DFT results

In experiments on As2S3 (monoclinic alpha (orpiment), P21/c), the band gap is 2.7 eV (optical absorption). Calculations on anorpiment (As2S3) with HSE06 yield a calculated E_gap of 2.64 eV. Calculations on Hf2RuRh (space group Pmma) with r2SCAN yield an unscreened free-carrier plasma energy ħω_p of 5.11 eV, a minimum Drude plasma frequency over polarization directions of 4.85 eV, a position of the lowest plasmon resonance of 12.43 eV, a fraction of incident sunlight absorbed by an opaque specimen of 45 %, a daylight transmittance of a 10 nm film of 34 % and a width of the hyperbolic region of 0.00 eV.